DFT results

* β-HfMo2O8 (C2/c), +1% biaxial strain in the (001) plane: r2SCAN (remark: doubtful: two programs disagree under PBEsol) b lattice parameter 7.960 Å; vs observed: HfMo2O8 (C2/c): a = 11.414, b = 7.91, c = 7.439 Å (powder X-ray diffraction, on the paper's own axes)
* orthorhombic Sb2O3 (Pccn): r2SCAN (remark: doubtful: two programs disagree under PBEsol) b lattice parameter 12.52 Å; vs observed: a = 4.912, b = 12.47, c = 5.415 Å (beta, orthorhombic valentinite, 300 K, powder neutron diffraction, on the paper's own axes)
* K2P2SO5 (Imm2): PBEsol (remark: doubtful) b lattice parameter 8.578 Å, lattice parameter c 8.765 Å, d_avg (K site to first-shell neighbours) 3.627 Å
* H3F2 (P1), under 4.5 GPa: r2SCAN+D3(BJ) b lattice parameter 3.410 Å, mass density 1.780 g/cc, smallest first-neighbour distance of hydrogen 0.738 Å, (V − V0)/V0 -31.34 %